We ran vdW-DF-cx on the (110) facet of CdAg2 [Immm] (film thickness 9.8 Å) (remark: doubtful: it includes the strain energy of another functional's geometry) and found that its specific surface energy is 1.05 J/m².

When B1 YN is calculated with PET-OMAD-S+D3(BJ) (machine-learned potential), the mean atomic volume is 14.0 Å^3/atom. Measurements on it find a volume of 14.50 Å³/atom (diffraction).

We ran vdW-DF on S substituting for Br in InBr [Cmcm] (1 in 12) and found that its computed widest DOS gap near the Fermi level EF is 1.058 eV and its computed gap between the highest occupied and lowest unoccupied levels is 0.000 eV. Experimentally, InBr (Cmcm) has a band gap of 2.13 eV (an indirect exciton gap, at 2 K, by wavelength-modulated absorption, on a single crystal).

We ran PBEsol on the (110) facet of NiIrSi2 [Pmm2] (film thickness 8.9 Å) and found that its specific surface energy is 1.33 J/m².